Simulation summary

Formula, Symmetry, Method, Shear modulus [GPa], Young's modulus (Y) [GPa], Poisson ratio, Crystal density [g/cm^3], Modulus of hydrostatic compression [GPa], Ranganathan–Ostoja-Starzewski anisotropy index, measured
W2B, I4/mcm, r2SCAN, 168, 435, 0.29, 17.1, 349, 0.03, density 17.13 g/cm³ (X-ray density)
Ni16Mn6Si7, "Fm-3m, cubic", r2SCAN, 93.2, 238, 0.28, 7.22, 180, 0.03, "Young's modulus 220 GPa (polycrystal, Berkovich nanoindentation)"
SnPdCa, "P-62m, hexagonal", r2SCAN, 31.2, 82.3, 0.32, 6.57, 75.0, 0.10, -
Mn3Cr3Nb2O16, P1, r2SCAN+U, 68.6, 175, 0.28, 4.74, 131, 0.23, -
MgSrBaAsP, "Cmc21, orthorhombic", r2SCAN+rVV10, 28.0, 69.3, 0.24, 4.03, 43.1, 0.42, -
PtCu2O5, "C2/c, monoclinic", r2SCAN, 73.9, 195, 0.32, 8.15, 180, 0.47, -
GaCa3O, "Pm-3m, cubic", r2SCAN, 42.4, 102, 0.20, 3.15, 56.4, 0.18, -
Bi2Ge2S5, "P-3m1, trigonal", r2SCAN+rVV10, 27.1, 67.0, 0.24, 5.75, 39.4, 1.2, -